crystal  space group  case  theory  remark  result  measured
CdZn₂Te₃  P3m1, No. 156  (11-20) surface, 8.9 Å film  HSE06@PBE  -  electron affinity 3.5 eV  -
BaSi₂  P6/mmm, No. 191  -  PET-OMAD-S (machine-learned potential)  -  energy of formation -0.4 eV per atom  BaSi2 (Pnma): formation enthalpy = -140 kJ/mol (powder, Knudsen effusion vapour pressures)
LaB₁₂  Fm-3m, No. 225  substitutional N on the B site, 8.33% N  rSCAN  -  density of states within about 0.4 eV of the Fermi level 0.099 states/eV per atom  -
Sc₂TaNbN₄  P-6m2, No. 187  (11-20) surface, 6.2 Å film  PBE  -  mean distance to the nearest neighbour 2.076 Å; distance between the film's outermost nuclei 4.581 Å; shortest distance between two atoms 1.958 Å  -
NaLiSiH₆  F-43m, No. 216  (110) surface, 10.0 Å film  r2SCAN  -  ionization potential 5.0 eV  -
Bi₂InSbS₆  Cm, No. 8  -  r2SCAN+D3(BJ)  -  volume 25 Å³ per atom  -
Li₂TaNbO₆  Amm2, No. 38  (010) surface, 9.8 Å film  PBEsol  -  calculated band gap 3.1 eV  -
InGa₂Al₂As₅  Imm2, No. 44  (010) surface, 8.1 Å film  TPSS  doubtful: it includes the strain energy of another functional's geometry  surface energy 0.6 J/m²  -
GaAl2P3  I-4m2  (100) surface, 3.9 Å film  HSE06@PBE  -  calculated smallest direct gap 3.105 eV  -
AgCdSb  F-43m  (110) surface, 11.6 Å film  MACE-MPA-0 (machine-learned potential)  -  surface energy 0.5 J/m²  -
SnPtS₂TeSe  Pm, No. 6  -  PET-MAD-S 1.6 (machine-learned potential)  doubtful: it includes the strain energy of another functional's geometry  energy of mixing from SnPtS2Se2 and SnPtS2Te2 in the P3m1 structure 4.809 meV/atom  -
full-Heusler TaRu₂Al  -  -  PBEsol  -  density of states within about 0.2 eV of the Fermi level 0.035 states/eV per atom  -
Ga₄TeSeS₂  Cm, No. 8  sheet, 1 layer  r2SCAN+D3(BJ)  doubtful  electron affinity 3.9 eV  -
AlNbO₄  Pbcn, No. 60  neutral O vacancy defect (next to 1 Al and 2 Nb), 48-atom cell  r2SCAN  -  mean outward shift of the defect site's first shell of neighbours 0.052 Å; largest shift of a host atom 0.118 Å  -
InAl₄As₄Sb  Imm2, No. 44  (010) surface, 8.2 Å film  LDA  -  surface energy 0.8 J/m²  -
Ti₂RuOs  Fm-3m, No. 225  -  r2SCAN  -  density of states within about 0.4 eV of the Fermi level 0.223 states/eV per atom  -